crystal	space group	system	method	remark	result	measured
trigonal lanthanum yttrium lutetium oxide La2YLuO6	P3m1	(11-20)-oriented surface, 7.6 Å slab	DFT (PBE)	-	electron affinity 1.4 eV	-
orthorhombic Ru-Ni compound Ru5Ni	Pmn2_1	-	DFT (PBE)	without LO-TO splitting	top optical phonon 264 cm-1	-
Mg2Zn3S4Se	R3m	neutral Zn vacancy (site 3 of 3), 40-atom cell, from the pure elements	DFT (PBEsol)	-	defect formation energy 4.2 eV	-
spinel cadmium aluminum oxide	Fd-3m	Ga atom occupying a Cd lattice site (Ga_Cd), 1-in-8 replacement	DFT (PBE)	-	substitution energy -0.4 eV	-
trigonal Pd-Ni compound PdNi2	P-3m1	(11-20)-oriented surface, 3.9 Å slab	DFT (PBEsol)	-	spin polarisation near the Fermi level -77.65 %; largest spin moment on one atom 0.911 μB	-
GeSi3O8	P2/m	neutral O vacancy (site 4 of 4), 48-atom cell, from the pure elements	MACE-MPA-0 (machine-learned potential)	-	defect formation energy 6.2 eV	-
In2PAs	R3m	(11-20) surface, 10.6 Å film	HSE06 hybrid DFT	-	calculated smallest direct gap 1.567 eV	-
orthorhombic Hf-Al compound Hf2Al3	Fdd2	(100)-oriented surface, 4.7 Å slab	DFT (PBEsol)	-	surface energy 1.9 J/m2	-
hexagonal lanthanum lutetium rhodium boride LaLuRh6B4	P6/mmm	neutral antisite Lu on the Rh sublattice (Lu_Rh), simulation box of 36 atoms	DFT (PBE)	-	density of states within about 0.4 eV of the Fermi level 0.392 states/eV per atom	-
monoclinic ordered Cd0.5Hg0.5Te	Cm	-	WC	doubtful: it includes the strain energy of another functional's geometry	energy of formation -0.3 eV/atom	-
monoclinic Ga6PNAs3Sb	Cm	-	DFT (PBE)	-	energy of formation -0.2 eV/atom	-
monoclinic GaAlO3	-	-	vdW-DF-cx	-	calculated widest gap near the Fermi level 2.884 eV; calculated gap between filled and empty levels 2.884 eV	GaAlO3 (alloy, R-3c): band gap = 6.45 eV (film, XPS energy-loss onset)
orthorhombic hafnium orthosilicate	Cmmm	(010)-oriented surface, 12.9 Å slab	PET-OMAD-S+D3(BJ) (machine-learned potential)	-	surface energy 1.7 J/m2	-
tetragonal Ag-Au compound AgAu	P4/mmm	(101)-oriented surface, 11.7 Å slab	DFT (PBE)	-	work function 4.9 eV	-
LaGa2	-	(10-11) film, about 9 Å thick, with Li for the outermost Ga	DFT (PBE)	-	density of states within about 0.2 eV of the Fermi level 1.020 states/eV per atom	-
gamma-cuprous bromide	F-43m	-	DFT (PBEsol)	-	shear modulus (Hill average) 12.74 GPa; Young's modulus (Hill average) 35.48 GPa; elastic constant C11 64.21 GPa; elastic constant C12 50.12 GPa; elastic constant C44 18.94 GPa; Poisson's ratio (Hill average) 0.392	C11 = 43.5 GPa, C12 = 34.9 GPa, C44 = 14.7 GPa
Mg3Cd	P63/mmc	(0001) surface, 7.6 Å film	DFT (PBE)	-	work function 3.9 eV	-
trigonal WMoS3Te	P3m1	I atom occupying a Te lattice site (I_Te), 1-in-4 replacement	PBE+D3(BJ)	-	lattice constant a 3.225 Å; lattice constant c 12.54 Å; mean distance from the doped site to its 3 nearest neighbours 2.757 Å; change in volume per atom -0.169 %	-
orthorhombic tungsten molybdenum silicide W2MoSi6	Fmmm	-	r2SCAN meta-GGA	-	energy of formation -0.4 eV/atom	-
orthorhombic In3Ga2P3As2	Imm2	(010)-oriented surface, 4.0 Å slab	PBE0	-	calculated smallest direct gap 2.852 eV	-
monoclinic ordered Ge0.25Si0.75	Cm	B atom occupying a Si lattice site (B_Si) (site 2 of 9), doped with 5.56% boron	GFN1-xTB (tight binding)	-	calculated widest gap near the Fermi level 0.275 eV; calculated gap between filled and empty levels 0.000 eV	-
tellurium-I	-	(0001)-oriented surface, 9.9 Å slab	DFT (PBE)	-	surface energy 0.3 J/m2	-
orthorhombic ordered Hf0.5Zr0.5O2	Pmmn	(010)-oriented surface, 3.6 Å slab	DFT (PBE)	-	ionization energy 6.2 eV	-
trigonal ordered Sn0.25Si0.75C	P3m1	Ge atom occupying a Si lattice site (Ge_Si) (site 2 of 3), 1-in-12 replacement	DFT (PBEsol)	-	lattice constant a 3.208 Å; lattice constant c 10.56 Å; mean distance from the doped site to its 4 nearest neighbours 1.991 Å; change in volume per atom 0.838 %	-
hexagonal tantalum molybdenum carbide TaMoC2	P-6m2	-	DFT (PBE)	-	elastic constant C33 788.4 GPa; elastic constant C44 157.2 GPa; Poisson's ratio (Hill average) 0.260	-
tetragonal calcium manganese cobalt phosphide CaMnCoP2	I-4m2	(100)-oriented surface, 7.6 Å slab	PW91	doubtful	calculated band gap 0.0 eV	-
delta-MoN	P63mc	O substituting for N (site 2 of 2), 12.5% O	DFT (PBEsol)	-	density of states within about 0.4 eV of the Fermi level 0.387 states/eV per atom	-
monoclinic Co-Al compound Co3Al4	Cm	(010)-oriented surface, 6.8 Å slab	DFT (PBEsol)	-	density of states within about 0.2 eV of the Fermi level 1.080 states/eV per atom	-
Ca3MgCl8	C2/m	-	r²SCAN+rVV10	-	calculated band gap 5.5 eV	-
Pd4GeSi3	Pm	-	DFT (PBE)	doubtful: the average over energy may be far from the value at the Fermi level itself, and can even change the other way	density of states within about 0.4 eV of the Fermi level 0.279 states/eV per atom	-
monoclinic Ti-W-Al compound TiWAl6	C2/m	neutral interstitial C (C_i), simulation box of 24 atoms	r2SCAN meta-GGA	-	density of states within about 0.4 eV of the Fermi level 0.275 states/eV per atom	-
hexagonal Li3P	P63/mmc	Si substituting for P, 1 in 6	DFT (PBE)	-	lattice constant a 4.248 Å; lattice constant c 7.639 Å; mean distance from the doped site to its 11 nearest neighbours 2.663 Å; change in volume per atom 2.260 %	-